{"compound": "SrI2", "space_group": "Pbca", "system": "(010) surface, 7.6 Å film", "method": "HISS", "computed minimum direct band gap [eV]": 5.196}
{"compound": "FrLi2As", "space_group": "Pmmn", "method": "DFT (r2SCAN)", "computed minimum direct band gap [eV]": 0.731}
{"compound": "ScPdP", "space_group": "Pnma", "system": "(010) slab, 7.6 Å thick layer", "method": "hybrid DFT (HSE06)", "computed minimum direct band gap [eV]": 0.733}
{"compound": "SrCaSn", "system": "(110)-oriented slab, around 11 angstroms thick, outermost calcium swapped out for magnesium", "method": "N12-SX", "computed minimum direct band gap [eV]": 0.660}
{"compound": "K2CdCl4", "space_group": "C2/m", "system": "(100) slab, 22.9 Å thick layer", "method": "DFT (PBEsol)", "computed minimum direct band gap [eV]": 3.888}
{"compound": "RhTeBr", "space_group": "P21/m", "system": "2D form, 2-layer-thick film", "method": "r2SCAN+D3(BJ)", "computed minimum direct band gap [eV]": 0.874}
{"compound": "zirconium titanate", "space_group": "P-421m", "system": "(100) slab, 4.7 Å thick layer", "method": "HSE12", "computed minimum direct band gap [eV]": 5.848, "experiment": "bulk ZrTiO4 (alloy, Pbcn): band gap = 3.65 eV (diffuse reflectance at room temperature)"}
{"compound": "Al2BP2As", "space_group": "I-4m2", "method": "mBEEF", "computed minimum direct band gap [eV]": 1.347}
{"compound": "MgCd3SSe3", "space_group": "Cm", "system": "(010) surface, 10.6 Å film", "method": "hybrid DFT (HSE06)", "computed minimum direct band gap [eV]": 2.644}
{"compound": "Cs3TaO4", "space_group": "I-42m", "system": "(100) slab, 15.3 Å thick layer", "method": "hybrid DFT (HSE06)", "computed minimum direct band gap [eV]": 3.895}
{"compound": "Mg3Se2Te", "space_group": "Cc", "system": "(010) slab, 13.0 Å thick layer", "method": "hybrid DFT (HSE06)", "computed minimum direct band gap [eV]": 3.393}
{"compound": "ScBi2SbTe6", "space_group": "Pm", "system": "2D form, 2-layer-thick film", "method": "HSE06+D3", "computed minimum direct band gap [eV]": 1.228}
{"compound": "Sc2Zr2O7", "space_group": "C2/m", "system": "(010) slab, 13.3 Å thick layer", "method": "optB88-vdW", "computed minimum direct band gap [eV]": 3.842}
{"compound": "Tl2SeI4", "space_group": "I4/mmm", "system": "(101) slab, 11.7 Å thick layer", "method": "DFT (PBEsol)", "computed minimum direct band gap [eV]": 1.183}
{"compound": "MgHg2Zn2Te5", "space_group": "I-4m2", "system": "(100) surface, 6.7 Å film", "method": "PBEsol+D3", "computed minimum direct band gap [eV]": 1.236}
{"compound": "GeSi4", "space_group": "I41/amd", "system": "(101) surface, 11.5 Å film, hydrogen-capped", "method": "LAK", "computed minimum direct band gap [eV]": 1.525}
{"compound": "MgTiN2", "space_group": "R-3m", "method": "HISS", "computed minimum direct band gap [eV]": 3.164}
{"compound": "cobalt phosphoselenide", "space_group": "Pbca", "method": "hybrid DFT (HSE06)", "computed minimum direct band gap [eV]": 1.783}
{"compound": "BaZnTiSe4", "space_group": "P4/nbm", "method": "r2SCAN+D3(BJ)", "computed minimum direct band gap [eV]": 2.272}
{"compound": "HgZn2Te3", "space_group": "P3m1", "method": "HSE06@PBE", "computed minimum direct band gap [eV]": 0.998}
{"compound": "KHgTlTe", "space_group": "F-43m", "system": "(110) slab, 5.7 Å thick layer", "method": "DFT (PBEsol)", "remark": "doubtful: the cells may differ in a second way, such as a distortion that only some of them made, so their differences needn't come from the stated change", "computed minimum direct band gap [eV]": 1.227}
{"compound": "InGaSTe", "space_group": "P-3m1", "system": "sheet, 1 layer", "method": "r2SCAN+D3(BJ)", "computed minimum direct band gap [eV]": 0.438}
{"compound": "InGa5TeSe5", "space_group": "Cm", "system": "2D form, number of layers: 1", "method": "r2SCAN+D3(BJ)", "computed minimum direct band gap [eV]": 2.167}
{"compound": "cadmium telluride", "space_group": "P42/mnm", "method": "HSE12+SOC", "computed minimum direct band gap [eV]": 1.605, "experiment": "CdTe (zincblende, F-43m): band gap = 1.56 eV (300 K)"}